Computed values

Compound  Symmetry  Case  Theory  Volume per atom [Å3/atom]  expt.
Ca1 Sb1 Sr1  I4/mmm  -  r²SCAN+rVV10  34.1  -
C2 Si1 W1  P6₃mc  -  r2SCAN meta-GGA  11.6  -
Mo2 Nb3 W2  R3̄m  -  PET-OMAD-S (machine-learned potential)  16.3  -
Al1 Cs2 F6 Na1  Fm3̄m  -  MS2  16.1  Al1 Cs2 F6 Na1 (R-3m): volume 16.46 Å³/atom (diffraction)
Hf3N4  C2/m  -  r2SCAN meta-GGA  13.0  Hf3N4 (I-43d): volume 10.75 Å³/atom (diffraction)
Be3 Hg5 S6 Se2  P3m1  -  r2SCAN meta-GGA  22.1  -
La1 P1 Zn5  P4/mmm  -  PET-OMat-S (machine-learned potential)  20.4  -
BeZnTe2  R3m  +2.4% biaxial strain in the (0001) plane  DFT (PBEsol)  25.9  -
Na2 Sb1 Sc1 Se4  P2/m  -  r2SCAN meta-GGA  24.5  -
Al3 As7 B2 Ga2  R3m  -  r2SCAN meta-GGA  20.3  -
Pd1 V8  I4/mmm  at 3 GPa  r2SCAN meta-GGA  13.2  -
CuS  Fm-3m  -  r2SCAN meta-GGA  14.3  CuS (P63/mmc): volume 16.96 Å³/atom (295 K, diffraction)
Al1 Ga1 In2 S4  Cm  -  r2SCAN meta-GGA  24.0  -
Cu2 Fe1 Ga4  I4/mmm  -  MACE-MPA-0 (machine-learned potential)  14.5  -
Au1 Ba2 P1  Fm3̄m  -  DFT-LDA  28.4  -
Al4 As4 In1 P1  R3m  under uniaxial strain of -0.75% in the [0001] direction  r2SCAN meta-GGA  23.3  -
Hg4 Mg1 Se2 Te3  I4̄m2  -  HSE06 hybrid DFT  32.6  -
BaCuO2  P4/mmm  -  OFR2  14.8  -
Cu1 P2 Sc6  P6̄2m  -  r²SCAN+D3(BJ)-ATM  18.9  -
Bi2 Na1 Rb1 S4  C2  -  r2SCAN meta-GGA  29.4  -
As1 Bi2 Sb1 Sr4 Zn2  Cm  -  PET-OMAD-S (machine-learned potential)  31.2  -
ordered Ta₀.₅Nb₀.₅Bi  Pmm2  -  r2SCAN meta-GGA  22.9  -
Ag1 Cu1 Zr2  P4mm  -  BEEF-vdW  19.3  -
Cu1 S6 Y3  P1̄  -  DFT (PBEsol)  21.2  -